Simulation summary

compound, space group, case, theory, remark, result, experiment
niobium molybdenum nitride Nb7MoN8, Pmm2, +1.6% equibiaxial strain in (010), MACE-MPA-0 (machine-learned potential), -, "energy relative to the unstrained cell 7.862 meV/atom; mean in-plane stress, positive in tension 7.241 GPa", -
strontium titanium ruthenium oxide Sr2TiRuO6, P4/mmm, -1.5% equibiaxial strain in (001), PET-OMat-S (machine-learned potential), -, volume 12.1 Å³ per atom, -
HfSiO4, Pmmm, at 5 GPa, HSE06@PBE, -, calculated smallest direct gap 3.916 eV, -
indium selenide InSe, -, "free-standing 2D crystal, in-plane uniaxial ε = -0.8%, ⊥ shortest lattice translation", HSE06@PBE, -, ionization potential 6.37 eV, -
quartz-type GaPO4, -, +3.6% equibiaxial strain in (0001), DFT (LDA), -, strain normal to the (0001) plane -1.724 %, -
tungsten molybdenum silicide WMo2Si6, C222, +0.8% strain applied along the [010] axis, DFT-PBEsol, -, longest distance from Mo to its first shell of neighbours 2.672 Å; mean transverse strain -0.147 %, -
Fe4Co3Pt intermetallic, Cmmm, -1% strain applied along the [010] axis, DFT-PBE, -, net magnetic moment 2.13 μB per atom, -
MgAgCu, Imma, -1% uniaxial strain along [010], DFT-PBEsol, -, lattice constant a 4.978 Å; lattice constant b 5.403 Å; lattice constant c 7.261 Å; density 6.657 g/cm³; mean distance to the nearest neighbour 2.676 Å; shortest distance from Ag to its first shell of neighbours 2.582 Å, -
copper aluminum telluride CuAlTe2, P3m1, "(0001) biaxial strain, ε∥ = -3%, ε⊥ = 0", DFT-PBEsol, -, calculated band gap 0.00 eV, unstrained CuAlTe2 (I-42d): band gap 2.06 eV
La7Ni3, P63mc, -, DFT-PBE, -, lattice constant a 10.11 Å; lattice constant c 6.486 Å; density 6.649 g/cm³; mean distance to the nearest neighbour 2.880 Å, "a = 10.143, c = 6.468 Å (polycrystal, 295 K, powder X-ray diffraction)"
antiperovskite MnFe3N, -, -1% strain applied along the [110] axis, TPSS, -, net magnetic moment 2.18 μB per atom, -
ordered In0.75Ga0.25Se, P3m1, -, HSE06@PBE, -, calculated smallest direct gap 0.952 eV, -
Ca2MgZnN2I2, Cmm2, constrained to the Ca2MgCdN2I2 lattice, PBEsol+D3, -, calculated smallest direct gap 0.403 eV, -
dhcp Al, -, -, DFT (LDA), -, bulk modulus 83 GPa, Al (Fm-3m): bulk modulus 75.5 GPa (293 K)
tin tungsten oxide SnWO5, Amm2, +2% equibiaxial strain in (010), DFT-PBEsol, doubtful, longest distance from O to its first shell of neighbours 2.101 Å, -
barium calcium titanium oxide Ba2CaTi3O9, Amm2, -, MACE-MPA-0+D3(BJ) (machine-learned potential), -, lowest optical phonon at the zone centre (negative if imaginary) -74.29 cm⁻¹, -